crystal; method; elastic modulus C33 [GPa]; elastic modulus C44 [GPa]; elastic modulus C66 [GPa]; measured
fluorite CeO2; RPBE; 314; 40.2; 40.2; C44 60 GPa (Brillouin scattering)